Simulation summary

Sc2Ir3Ga in R-3m; hybrid DFT (HSE06) (remark: doubtful: it includes the strain energy of another functional's geometry); E_form: -0.94 eV per atom
SrSn₂Ge₂ in P-3m1; DFT (r2SCAN); out-of-plane (c-axis) ρλ product: 127.0 10⁻¹⁶ Ω m²
PdNi₂Sn₄ in R-3m, at 8 GPa; DFT (r2SCAN) (remark: without LO-TO splitting); highest phonon wavenumber at q = 0 (without LO–TO splitting): 244 1/cm
scheelite-type ScVO₄ in I4₁/a; DFT (r2SCAN) (remark: without LO-TO splitting); highest phonon wavenumber at q = 0 (without LO–TO splitting): 839 1/cm [measured: highest zone-centre phonon = 826.1 cm⁻¹ (powder, Raman)]
ordered Hf₀.₅Ti₀.₅Rh₃ in P4/mmm; DFT (r2SCAN); basal-plane ρe-ph at 300 K: 13.94 μΩ cm; c-axis resistivity due to electron-phonon scattering at 300 K: 13.81 μΩ cm; electron-phonon coupling constant λ: 0.403; electron mean free path (EMFP) at 300 K: 6.827 nm
Ga₃AlPN₃ in Pm; M06-SX; theoretical bandgap: 0.68 eV
TiSi in Fm-3m; hybrid DFT (HSE06); V/N: 16.2 A^3/atom
La₃YO₈ in Cm; vdW-DF-cx; average electron effective mass: 0.72 mₑ
CaLaSi₂ in Pmc2₁; DFT (r2SCAN); V/N: 24.7 A^3/atom
In₂Ga₃AlP₆ in P3m1; DFT-PBEsol; theoretical bandgap: 0.77 eV
Na₆AsPS₈ in Pm; DFT-PBEsol; transverse acoustic velocity vT in polycrystalline form: 1.626 km s⁻¹; elastic-constant Debye temperature TD: 184.2 K
Nb₃Cu₂ in I4/mmm; DFT-PBEsol; room-temperature resistivity: 19.1 μΩ cm
FrAuSe in Cmcm; MS1; theoretical minimum vertical band gap: 1.377 eV
SrLaPd₆Au₄ in Immm; HISS; theoretical bandgap: 0.00 eV
CaAg4Zn2 in I4/mmm; DFT-PBEsol; density of states N(E) averaged over approximately EF ± 0.2 eV: 0.355 states/eV per atom; Hill-averaged shear modulus GH: 18.40 GPa; modulus of elasticity (Hill average): 51.51 GPa; elastic modulus C11: 102.7 GPa; elastic modulus C12: 86.93 GPa; elastic modulus C13: 58.43 GPa
Hf₂SnGeO₈ in I-4m2; DFT (r2SCAN); theoretical bandgap: 3.91 eV
CuAgZnGeS4 in I-4; DFT (r2SCAN); E_form: -0.52 eV per atom
NbRuSi in P-6m2, +3% biaxial strain in the (10-10) plane; hybrid DFT (HSE06); density of states N(E) averaged over approximately EF ± 0.2 eV: 0.421 states/eV per atom; mean Fermi speed: 6.506 10⁵ m/s; strain energy per atom: 29.70 meV atom⁻¹; mean biaxial stress (tension positive): 10.48 GPa
Ta₃In in P4/mmm, +0.8% uniaxial strain along [001]; DFT (LDA); V/N: 18.0 A^3/atom
Cd5HgS4Se2 in P-3m1; AM05; theoretical bandgap: 0.00 eV
HfTiSi in I4/mmm; DFT-PBEsol (remark: without LO-TO splitting); highest phonon wavenumber at q = 0 (without LO–TO splitting): 354 1/cm
Cs2Rb2TeHI in Imm2; PET-MAD-S 1.6+D3(BJ) (machine-learned potential); V/N: 42.8 A^3/atom
Li₂InBS₄ in I-4; DFT-PBEsol (remark: without LO-TO splitting); highest phonon wavenumber at q = 0 (without LO–TO splitting): 632 1/cm
ordered PbSe₀.₆Te₀.₄ in Immm, at 2 GPa; r2SCAN+rVV10; V/N: 29.9 A^3/atom
Hf₂AuCu in P4/mmm; LDA+SOC; density of states N(E) averaged over approximately EF ± 0.2 eV: 1.127 states/eV per atom; mean Fermi speed: 2.641 10⁵ m/s
CaZrGeO₅ in C2/c; HSE06+BSE; n_BSE(589 nm): 2.007
In3AsS2 in Immm; DFT-PBEsol; V/N: 21.9 A^3/atom
Sc3AlN in P63/mmc; r2SCAN+rVV10; V/N: 17.6 A^3/atom
Cs2AgSbCl6 double perovskite in Fm-3m; DFT (r2SCAN); V/N: 30.6 A^3/atom [measured: volume = 30.32 Å³/atom (213 K, diffraction)]
Hf₂Zr₂C in P4/mmm; SCAN; E_form: -0.33 eV per atom
In₄SnPb₃ in C222; DFT-PBEsol; density of states N(E) averaged over approximately EF ± 0.4 eV: 0.490 states/eV per atom; mixing enthalpy with respect to I41/amd InSn and I41/amd InPb: 2.312 meV atom⁻¹
MgFe2O3 in C2/m; DFT-PBEsol (remark: not the ground state); density of states N(E) averaged over approximately EF ± 0.4 eV: 0.585 states/eV per atom; highest spin magnetic moment among all atomic sites: 3.311 μ_B